Simulation summary

PBE+D2 run on beta-silicon nitride (P6₃/m, no. 176), initial space group P63/m (remark: doubtful: it includes the strain energy of another functional's geometry) finished: energy of formation = -1.20 eV/atom; vs measured: formation enthalpy = -828 kJ/mol (powder, 298.15 K, fluorine combustion calorimetry)
PET-OMat-S (machine-learned potential) run on HgCdSTe (R3m, no. 160) finished: energy of formation = -0.30 eV/atom
PBE+D3 run on AlB₃N₄ (Imm2, no. 44) (remark: doubtful: it includes the strain energy of another functional's geometry) finished: energy of formation = -0.81 eV/atom
PET-OMAD-S (machine-learned potential) run on HgTl2Te4 (I-4) finished: energy of formation = -0.07 eV/atom